Calculated properties

| formula | symmetry | case | method | result | experiment |
|---|---|---|---|---|---|
| BCs3N2 | P2_1/c | - | r²SCAN+rVV10 | enthalpy of formation -0.58 eV atom⁻¹ | - |
| Bi2O2(C4O4) | P-1 | - | r²SCAN+rVV10 | density 5.63 g/cm^3; cohesion energy 5.26 eV atom⁻¹ | - |
| aluminium arsenite | P-31m | - | r²SCAN+D4 | density 3.22 g/cm^3; formation energy with respect to competing phases 22 meV per atom | - |
| tetragonal Cl5CsPb2 | - | - | r²SCAN+rVV10 | lowest optical phonon frequency at Γ 32 cm^-1; maximum phonon frequency ω_max at Γ (with NAC) 221 cm^-1 | - |
| As3Ba2W3 | P-6m2 | - | r²SCAN+rVV10 | enthalpy of formation -0.65 eV atom⁻¹ | - |
| AgLuS3Zn | R3m | - | r2SCAN meta-GGA | net magnetic moment μ 0.00 μ_B/atom | - |
| Mg2S4Ti | Cmmm | - | r2SCAN meta-GGA | density 2.75 g/cm^3; formation energy with respect to competing phases 28 meV per atom; cohesion energy 4.42 eV atom⁻¹ | - |
| lithium beryllium silicate | I-4 | - | r2SCAN meta-GGA | computed band-gap energy 7.11 eV | - |
| CuTl2 | Fm-3m | - | r2SCAN meta-GGA | density 11.15 g/cm^3; cohesion energy 2.48 eV atom⁻¹; total DOS at the Fermi energy 0.366 per eV per atom | - |
| AuCoO2 | P6_3/mmc | - | r²SCAN with spin-orbit coupling | E_inv (r2SCAN, negative for inverted bands) 1.55 eV | - |
| ordered Hf0.5Zr0.5OSe | R3 | - | an independent-particle absorption spectrum (r²SCAN, shifted to HSE06's gap) | Δn(589 nm) 0.000; computed optical absorption edge minus bandgap 0.48 eV | - |
| manganic chloride | C2/c | - | r²SCAN+rVV10 | volume 21.2 Å^3/atom | - |
| Ge3Tc2Y3 | Cmcm | - | DFT (PBEsol) | net magnetic moment μ 0.00 μ_B/atom | - |
| Ge2Hg2O5 | C2 | - | r2SCAN meta-GGA | volume 17.3 Å^3/atom | - |
| MgZn2-type Ru2Sc | - | - | PBEsol with the coupling to phonons | electronic heat capacity coefficient γel 13.82 mJ/(mol K²) | - |
| N5Ta4 | I4/m | - | r²SCAN, harmonic | r2SCAN wavenumber of the lowest Γ-point optical phonon (negative when imaginary) 107 cm^-1; highest Γ-point phonon frequency without LO-TO splitting (r2SCAN) 693 cm^-1; lowest cell-doubling phonon frequency (r2SCAN, negative if imaginary) 79 cm^-1; frequency of the leading phonon instability in r²SCAN (negative, 0 if no mode is unstable) 0 cm^-1; max. phonon freq. (r2SCAN) 718 cm^-1; average phonon frequency (r2SCAN) 371 cm^-1 | - |
| YScAu | Pnma | - | r2SCAN meta-GGA | volume 23.8 Å^3/atom | - |
| F2IRb | R-3m | - | r²SCAN+rVV10 | computed band-gap energy 2.91 eV | - |
| AsLi3P2Sn3 | P31m | - | HSE06 hybrid DFT | computed band-gap energy 0.71 eV | - |
| Al3NNa4O15Si3 | Ccc2 | - | r2SCAN meta-GGA | density 2.37 g/cm^3; formation energy with respect to competing phases -8 meV per atom; cohesion energy 5.55 eV atom⁻¹ | - |
| FeSTe | P2_13 | temperature: 300, grain: 50 | Boltzmann equation in PET-MAD (on a structure that the potential relaxed and DFT didn't) | average lattice thermal conductivity at room temperature from the Boltzmann transport equation with a machine-learned potential 10.30 W/m-K; maximum directional lattice thermal conductivity κ_lat at room temperature (BTE with MLIP force constants) 10.30 W/m-K; lattice thermal conductivity along the least conductive direction at room temperature (BTE, machine-learned potential) 10.3 W/m-K; κL anisotropy (max/min) at room temperature from the phonon BTE with an ML potential 1.00; average isotopically pure lattice thermal conductivity at room temperature (BTE, machine-learning potential) 10.60 W/m-K; avg. phonon linewidth/frequency (300 K, BTE, ML potential) 0.5 % | - |
| Cl5KS | C2 | - | HSE06 hybrid DFT | enthalpy of formation -0.61 eV atom⁻¹ | - |
| BaMgO5Tb2 | Immm | - | r²SCAN, Reuss's bound at 300 K | Reuss bulk modulus KR at room temperature (r2SCAN) 131.3 GPa | - |
| BiCl2CuS | Cmcm | - | HSE06 hybrid DFT | computed direct band gap 1.70 eV; density 5.56 g/cm^3; formation energy with respect to competing phases 28 meV per atom | band gap 1.44 eV (polycrystal, optical transmission) |
| CaSiSr | Pnma | element: Sr | a learned potential, harmonic, on a structure that the potential relaxed and DFT didn't | lowest zone-center optical phonon frequency (MLIP, imaginary shown as negative) 57 cm^-1; ML-potential frequency of the top Gamma-point phonon excluding the LO shift 249 cm^-1; lowest cell-doubling zone-boundary phonon frequency (MLIP, imaginary modes shown as negative) 39 cm^-1; imaginary soft-mode frequency from an ML potential (most negative value, 0 if none) 0 cm^-1; phonon ω_max (MLIP) 268 cm^-1; first moment of the normalised phonon DOS from a machine-learned potential 152 cm^-1 | - |
| Br6Cu2Zr | P-3 | - | r²SCAN+rVV10 with independent particles and HSE06's gap, at long wavelengths | independent-particle birefringence Δn in the long-wavelength limit 0.216; zero-frequency IPA refractive index n(0) 2.21 | - |
| AgAuBr4 | I4/mcm | - | HSE06 hybrid DFT | computed direct band gap 1.41 eV | - |
| BaCl3 | P2_1/m | - | r2SCAN meta-GGA | density 3.17 g/cm^3; formation energy with respect to competing phases 239 meV per atom; cohesion energy 3.48 eV atom⁻¹; total DOS at the Fermi energy 0.12 per eV per atom | - |
| NaSrSb | P63/mmc | - | r2SCAN meta-GGA | net magnetic moment μ 0.00 μ_B/atom | - |
| BeNiF6 | R-3 | - | r²SCAN+U, harmonic | lowest optical phonon frequency at Γ from r2SCAN+U (negative if imaginary) 169 cm^-1; r2SCAN+U maximum zone-center phonon frequency without the nonanalytic correction 643 cm^-1; lowest phonon frequency at cell-doubling wave vectors (r2SCAN+U, negative if imaginary) 124 cm^-1; largest imaginary phonon frequency (r2SCAN+U, reported as negative, 0 if none) 0 cm^-1; maximum phonon frequency ω_max calculated with r²SCAN+U 713 cm^-1; mean phonon wavenumber at the r²SCAN+U level 361 cm^-1 | - |
| LiSrF3 | Pm-3m | - | r2SCAN meta-GGA | volume 11.1 Å^3/atom | - |
| Ni15P6Rh5Sc3 | R3m | - | DFT (PBEsol) | net magnetic moment μ 0.00 μ_B/atom | - |